DFT results

compound; space group; case; method; remark; result; measured
MgZr2Rh; P4mm; +1% uniaxial strain along [110]; r2SCAN; -; mean ε_trans -0.329 %; -
rhombohedral Lu4SiGe3O14; R-3m; -; r²SCAN+D3(BJ); -; low-frequency dielectric constant 18.1; -
tetragonal Ti3ReNi2; P4/mmm; under uniaxial strain of +1.5% in the [100] direction; r2SCAN; without LO-TO splitting; top zone-centre optical mode 316 cm^-1; -
rhombohedral Na4AgCl5; R-3m; -; PBEsol0; -; cell volume per atom 21.5 A^3/atom; -
cubic RhIn2; Fm-3m; same cell size and shape as AuIn2; PBEsol+DMFT; -; calculated band gap 0.00 eV; -
hexagonal AlCu; P6/mmm; under uniaxial strain of -1.2% in the [1-100] direction; HSEsol; -; cell volume per atom 14.7 A^3/atom; unstrained AlCu (C2/m): volume = 14.03 Å³/atom (diffraction)
monoclinic Al2Ga3Sb2As3; Cm; -; r2SCAN; doubtful; low-frequency dielectric constant 13.1; -
tetragonal V2NiCu; P4/mmm; -; PBEsol; -; cell volume per atom 11.8 A^3/atom; -